Calculated properties

Task: estimate the HSE06 hybrid DFT result for the zinc bismuth phosphide ZnBiP in P3m1, trigonal.
Answer: V/N 21 A^3/atom

Task: estimate the r2SCAN meta-GGA result for Pd3RuGe2Si2 in P4mm, tetragonal (-0.75% biaxial strain in the (001) plane).
Answer: computed bandgap 0.0 eV

Task: estimate the r2SCAN meta-GGA result for Y2SeO6 in I-42m, tetragonal (-3% biaxial strain in the (110) plane).
Answer: conduction-band effective mass 0.73 mₑ

Task: estimate the r2SCAN meta-GGA result for alpha-PbO2-type tin(IV) oxide in Pbcn, orthorhombic.
Answer: unit cell dimension a 4.739 Å, cell parameter along the b axis 5.753 Å, lattice parameter c 5.248 Å, ρ_calc 6.996 g/cm^3 and average nearest-neighbor distance ⟨d_NN⟩ 2.038 Å
Measurements on SnO2 (Pbcn) find a = 4.714, b = 5.727, c = 5.214 Å (powder, X-ray diffraction, on the paper's own axes). Measurements on SnO2 (tetragonal, P42/mnm) find a density of 6.85 g/cm³ (298 K).